Computed values

Formula & Symmetry & Case & experimental value & Theory & Remark & Result \\
\hline
CuAlTe2 & I-42d & Ti substituting for Cu, 1 in 8 & - & r²SCAN & - & cell parameter a 6.087 Å; length of lattice vector c 12.07 Å; average of the 4 shortest interatomic distances from the doping site 2.747 Å; lattice volume change on a per-atom basis 2.000 % \\
NbMo3As6 & Cm, monoclinic & neutral niobium antisite on the molybdenum site (next to 6 As), 30-atom cell & - & HSE06 & - & electronic density of states near the Fermi level (within about 0.4 eV) 0.325 states/eV per atom \\
La2Au3AgAl4 & C222, orthorhombic & - & - & r²SCAN & - & electronic density of states near the Fermi level (within about 0.4 eV) 0.497 states/eV per atom \\
LiBa3SrB3N6 & R-3m, rhombohedral & - & - & PBEsol & - & heat of formation -1.1 eV/atom \\
calcium pyroselenite & C2/c, monoclinic & (001)-oriented surface, 5.4 Å film & - & r²SCAN+D3(BJ) & - & EA 2.5 eV \\
CZSiS & Pmn2_1, orthorhombic & - & band gap = 2.97 eV (wurtz-stannite, 300 K, indirect) & HSE06 & - & computed largest gap near E_F 2.658 eV; computed energy gap between occupied and unoccupied states 2.658 eV \\
Ca2MgIn3Zn8 & P-4m2, tetragonal & - & - & r²SCAN & - & density ρ 5.800 g cm⁻³; nearest-neighbor distance averaged over all atoms 2.706 Å; cell parameter a 6.955 Å; length of lattice vector c 5.753 Å; average nearest-neighbor distance around Mg (CN = 10) 2.804 Å; average nearest-neighbor distance around In (CN = 10) 2.956 Å \\
dibarium silicate & P2_1/m, monoclinic & (010)-oriented surface, 14.2 Å film & - & MACE-MPA-0 (machine-learned potential) & - & surface energy σ 0.6 J/m² \\
TaW2MoN4 & P-6m2 & (11-20) surface, 7.1 Å film & - & HSEsol+SOC & - & work function 4.3 eV \\
copper zinc tin sulphide & I-42m, tetragonal & tin-site silicon, 1 in 4 & - & B3LYP & - & computed largest gap near E_F 1.611 eV; computed energy gap between occupied and unoccupied states 1.611 eV \\
Cu2HgSiS2Te2 & Fmm2 & - & - & LDA & doubtful: it includes the strain energy of another functional's geometry & heat of formation -0.2 eV/atom \\
SrLaAuSTe2 & Cmcm, orthorhombic & (010)-oriented surface, 7.2 Å film & - & HSE06 & - & computed direct gap E_g,dir 1.629 eV \\
YGaF6 & Fm-3m & - & - & r²SCAN+D3(BJ)-ATM & - & computed VBM–CBM gap 7.6 eV \\
Na3Mn2SbO6 & C2/m, monoclinic & - & - & PBEsol & - & largest atomic spin magnetic moment 4.237 Bohr magnetons \\
LaYO2 & R-3m, rhombohedral & yttrium-site titanium, 1 in 7 & - & PBEsol & - & computed energy gap between occupied and unoccupied states 0.000 eV \\
digallium pentatelluride & I4/m, tetragonal & gallium-site ruthenium, 1 in 8 & - & r²SCAN & - & cell parameter a 8.086 Å; length of lattice vector c 6.958 Å; average of the 4 shortest interatomic distances from the doping site 2.564 Å; lattice volume change on a per-atom basis -0.975 % \\
LaIrSbO6 & P312 & - & - & HSE12s & - & largest atomic spin magnetic moment 0.798 Bohr magnetons \\
TaSnS4 & P2_1/m, monoclinic & - & - & rev-vdW-DF2 & doubtful: it includes the strain energy of another functional's geometry & heat of formation -0.8 eV/atom \\
La6RhCo & R-3, rhombohedral & - & - & r²SCAN & - & heat of formation -0.2 eV/atom \\
MgSn4ZnO6 & - & neutral Sn vacancy (site 1 of 4) in a sheet, 36-atom cell & - & HSE06 & - & thickness between the outermost atoms 2.711 Å; avg. 1NN radial relaxation around the defect (+ outward, − inward) 0.404 Å; maximum host-atom displacement 0.529 Å \\
BaS3 & Aea2 & (100) surface, 3.4 Å film & BaS3 (P-421m): optical gap = 2.6 eV (give or take 0.1, at room temperature, from a Tauc plot of transmittance, on a polycrystalline film) & HSE06 & - & computed direct gap E_g,dir 2.111 eV \\
Fe2Si & P4/mmm & - & Fe2Si (phase not stated): formation enthalpy = -77.9 kJ/mol & PBEsol & - & heat of formation -0.4 eV/atom \\
Co5CuAl6 & Cmmm, orthorhombic & - & - & SevenNet-l3i5 (machine-learned potential) & - & volume per atom 12 Å³/atom \\
CaHOAt & C2/m & - & - & PBEsol & - & computed VBM–CBM gap 2.5 eV \\